formula; space group; method; result; measured
Ca2MnWO6; R3; DFT (r2SCAN); r2SCAN mean-field band gap underlying one-shot GW 1.86 eV; -
Ti₄H₃; No. 131; r²SCAN; magnetization M 0.0 μB per atom; -
Ga2B3P5O20; C2; G0W0 from r2SCAN; theoretical direct–fundamental quasiparticle gap difference (G₀W₀, electron–hole interaction neglected) 0.04 eV; -
LiMoO₂; No. 15; r²SCAN; "largest local moment 0.93 μB; saturation magnetic polarisation J_s 0.00 T; energy change from FM to the most stable non-FM ordering -629 meV per magnetic atom"; -
ScIr₃; No. 123; r²SCAN; heat of formation -0.6 eV per atom; -
HIO; No. 62; r2SCAN+D4; "ρ 3.71 g/cm^3; formation energy with respect to competing phases 103 meV atom⁻¹"; -
Au₂PbP₂; No. 63; r²SCAN; average volume per atom 21 Å3/atom; volume = 20.64 Å³/atom (diffraction)
Cs₂Pb₃S₄; No. 146; r²SCAN; average volume per atom 40 Å3/atom; -